Compound, Symmetry, System, Method, Remark, Result, observed
AlNi, R-3m, -, CHGNet 0.3.0 (machine-learned potential), -, volume 12.5 Å3/atom, AlNi (Pm-3m): volume 11.96 Å³/atom (diffraction)
Co8N, Fm-3m, +4.5% shear strain between [001] and [110], GGA-PBEsol, -, N(E) within ~0.2 eV of E_F 1.117 states/eV per atom; spin polarization near E_F -53.95 %; maximum atom-resolved spin moment 1.915 Bohr magnetons; strain-induced change in total energy 8.304 meV per atom; shear stress τ 5.980 GPa, -
LiC2Se2, C2/m, -, HSE, -, wavenumber of the lowest-lying optical phonon at the Brillouin zone centre (negative if imaginary) 28.44 cm⁻¹, -
RuTa2Ti, "Immm, #71", -, r2SCAN+rVV10, -, N(E) within ~0.2 eV of E_F 0.519 states/eV per atom; Fermi-surface average of v_F 5.507 10⁵ m/s, -
IrTeCl, "P3m1, #156", -, LDA, doubtful: it includes the strain energy of another functional's geometry, E_f -0.30 eV atom⁻¹, -
Bi2Ti4O11, C2/m, -2% biaxial strain in the (001) plane, GGA-PBEsol, -, strain-induced change in total energy 8.281 meV per atom; half-trace of the in-plane stress tensor (compression negative) -5.535 GPa, -
NaIF2, "P63/mmc, #194", -, vdW-DF3-opt1, doubtful; without LO-TO splitting, top zone-centre optical mode 468 cm⁻¹, -
Sc4PTe4, "C2/m, #12", -, r²SCAN, -, theoretical bandgap 0.00 eV, -
Cd2Co3B2, "Cmmm, #65", -, r²SCAN, -, volume 11.9 Å3/atom, -
Ag3Rb2FrAs2, "R-3m, #166", at the lattice parameters of FrRb2Ag3Sb2, r²SCAN, without LO-TO splitting, top zone-centre optical mode 211 cm⁻¹, -
SnInAu, "F-43m, #216", -, PET-OMAD-S (machine-learned potential), -, E_f -0.20 eV atom⁻¹, -
AgBC4N4, "P-43m, #215", -, r2SCAN+D3(BJ)-ATM, without LO-TO splitting, top zone-centre optical mode 2325 cm⁻¹, -
ordered Hg0.25Cd0.75S0.5Se0.5, "R3m, #160", -, OFR2, -, volume 26.8 Å3/atom, -
VMnInF6, "P312, #149", -, rMGGAC, -, maximum atom-resolved spin moment 4.619 Bohr magnetons, -
MoSnCu6Se4S4, "Imm2, #44", -, PET-MAD-S 1.6 (machine-learned potential), -, bulk elastic modulus 53 GPa, -
HfTiNbZn, P4mm, -, GGA-PBEsol, -, bulk elastic modulus 124 GPa, -
SnAl6ZnN8, "P-42m, #111", -, PET-OMat-S (machine-learned potential), -, bulk elastic modulus 174 GPa, -
SnSrS2, "P21/m, #11", -, r²SCAN, -, shear sound speed (polycrystalline) 2.235 km s⁻¹; elastic Debye temperature θ_D 248.1 K, -
RbCdP, P63/mmc, on the lattice of KCdP, PBEsol+D3(BJ), -, wavenumber of the lowest-lying optical phonon at the Brillouin zone centre (negative if imaginary) 63.53 cm⁻¹, -
MgMo2Au3, P4/mmm, -, HSE, -, theoretical bandgap 0.00 eV, -
InNbO2, "R-3m, #166", -, GGA-PBEsol, without LO-TO splitting, top zone-centre optical mode 497 cm⁻¹, -
BaAuGe3, I4mm, -, r²SCAN, -, wavenumber of the lowest-lying optical phonon at the Brillouin zone centre (negative if imaginary) 78.68 cm⁻¹, -
Ga4BAs5, "I-4m2, #119", -1% uniaxial deformation along [100], HSE, -, theoretical bandgap 1.16 eV, -
PS2, C2, -, r2SCAN+D4, -, volume 23.3 Å3/atom, -
Al2InPAs2, "Imm2, #44", pressure: 1 GPa, r²SCAN, without LO-TO splitting, top zone-centre optical mode 438 cm⁻¹, -
ordered PbSi0.25Ge0.75, "R3m, #160", -, GGA-PBEsol, -, N(E) within ~0.2 eV of E_F 0.394 states/eV per atom, -
ordered BaS0.25Se0.75, "R-3m, #166", -, rev-vdW-DF2, doubtful: it includes the strain energy of another functional's geometry, E_f -2.17 eV atom⁻¹, -
ordered SrCuSi0.5Ge0.5, "P-6m2, #187", -, PBEsol+U, -, volume 22.5 Å3/atom, -
GaAuHf, "F-43m, #216", -, HSE, -, theoretical bandgap 0.85 eV, -
TiLaC, "Pmmn, #59", -, r²SCAN, -, "mass per unit volume 5.247 g/cm3; average nearest-neighbor distance 2.280 angstrom; cell parameter a 3.403 angstrom; unit-cell parameter b 4.251 angstrom; lattice parameter c 8.697 angstrom; ⟨d_NN⟩ (Ti site, 4-fold coordination) 2.145 angstrom", -
orthorhombic PbCsBr3, -, -, DD-r2SCANH, -, theoretical bandgap 4.78 eV, -
ZrSc7Sb4, I-42m, -, PET-OMAD-S (machine-learned potential), -, Voigt–Reuss–Hill shear modulus 38.41 GPa; isotropic Young's modulus in the Voigt–Reuss–Hill (VRH) scheme 98.56 GPa; highest Γ-point phonon frequency of the simulation cell 284.2 cm⁻¹; ΔH_mix relative to Sc2Sb (P4/nmm) and Zr2Sb (P4/nmm) -5.391 meV per atom; Voigt-Reuss-Hill Poisson ratio ν_VRH 0.283; longitudinal wave velocity of the polycrystalline aggregate 4.790 km s⁻¹, -